Computed values

Calculations on ZrPdSi2 [Pmc21, orthorhombic] with PW91 yield an electronic DOS in a window of about ±0.2 eV centered on the Fermi energy of 0.530 states/eV per atom.

With DFT (LDA), we obtain for In4GaP4As [Imm2, orthorhombic] a direction-averaged hole mass mh (harmonic mean) of 0.086 m_0, a GH of 35.31 GPa, an E_VRH of 90.91 GPa, a Poisson's ratio νH in the Hill approximation of 0.287 and an empirical Vickers hardness estimate of 5.332 GPa.

Calculations on Pb2ZrHfO6 [Cm] with DFT-PBEsol (remark: doubtful) yield an average electron effective mass of 0.36 m_0.

Calculations on Na2MnCl4 [Pbam] (spins alternating (010) planes) with DFT-PBE yield a magnetic moment per atom of 0.00 μ_B/atom.

With MACE-MPA-0 (machine-learned potential), we obtain for chromium antimonide [P63/mmc, hexagonal] (started as wurtzite) a V/N of 26.2 Å^3/atom.

Calculations on Mn2Co3Pt3 [P-4m2, tetragonal] with MACE-MPA-0 (machine-learned potential) (remark: without LO-TO splitting) yield a highest-frequency Γ mode without LO–TO splitting of 235 cm^-1.

Calculations on Hf2Ta3C5 [C2/m] (-1% uniaxial strain along [010]) with PET-MAD-S 1.6 (machine-learned potential) yield a strain energy per atom of 2.240 meV per atom and a uniaxial tensile stress (negative in compression) of -6.060 GPa.

With optB88-vdW, we obtain for ZnSiSe3 [Cm] (at 1.5 GPa) a direction-averaged hole mass mh (harmonic mean) of 0.504 m_0.

With BLYP, we obtain for wurtzite cadmium telluride [P63mc, hexagonal] a second-order elastic constant C33 of 59.03 GPa, a second-order elastic constant C44 of 10.86 GPa, a Poisson's ratio νH in the Hill approximation of 0.328, a longitudinal sound velocity vl (polycrystalline) of 3.068 km/s, a polycrystalline transverse sound velocity of 1.554 km/s and a Debye temperature from elastic wave velocities of 153.1 K. Experiment gives CdTe (F-43m) a Poisson's ratio of 0.4 and a Debye temperature of 161 K (calorimetric, low-temperature heat capacity). Experiment gives CdTe (zincblende, F-43m) a longitudinal speed of sound of 3.4 km/s (300 K) and a transverse speed of sound of 1.7 km/s (300 K).

Calculations on B2Te5 [I4/m, tetragonal] with DFT-PBEsol (remark: without LO-TO splitting) yield a highest-frequency Γ mode without LO–TO splitting of 633 cm^-1.

With PBE+rVV10L, we obtain for β-indium(III) selenide a calculated VBM–CBM gap of 0.00 eV. Experimentally, In2Se3 (R-3m) has a band gap of 1.31 eV (β).

With DFT-r2SCAN, we obtain for Sc2PBr3 [P4/mmm, tetragonal] (remark: doubtful: it includes the strain energy of another functional's geometry) an E_f of -1.59 eV atom⁻¹.

With DFT-PBEsol, we obtain for vanadium monoselenide [Cmcm, orthorhombic] (at 8 GPa) a magnetic moment per atom of 0.00 μ_B/atom.

With PET-OMAD-S (machine-learned potential), we obtain for Mg2PbPBr3 [P4/mmm, tetragonal] a bulk elastic modulus of 43 GPa.

Calculations on Al2AsP [P-4m2, tetragonal] with DFT-r2SCAN yield a crystal density of 3.067 g cm⁻³, a mean nearest-neighbour distance of 2.400 Å, a cell length a of 3.940 Å, a cell parameter along the c axis of 5.574 Å and a mean P-site bond distance (CN = 4) of 2.387 Å.

Calculations on CuCo3 [R-3m] with DFT-r2SCAN (remark: doubtful: it includes the strain energy of another functional's geometry) yield an E_f of 0.05 eV atom⁻¹.